At the SevenNet-0 (machine-learned potential) level, Co3IrGeSi3 [Pm, no. 6] shows an E_f of -0.52 eV per atom.

According to PET-MAD-S 1.6 (machine-learned potential), AgZr [R-3m, no. 166] has a bulk modulus B_0 of 69 GPa.

According to GW (G₀W₀@PBE), CsI [Fm-3m] (-3% biaxial strain in the (001) plane) has a computed direct gap E_g,dir of 5.981 eV. Experiment gives unstrained CsI (Pm-3m) a band gap of 6.4 eV (host lattice of activated phosphor).

According to MEAM (force field), bcc aluminum has an atomic volume of 16.8 A^3/atom. When Al (Fm-3m) is measured, the volume is 16.41 Å³/atom (diffraction).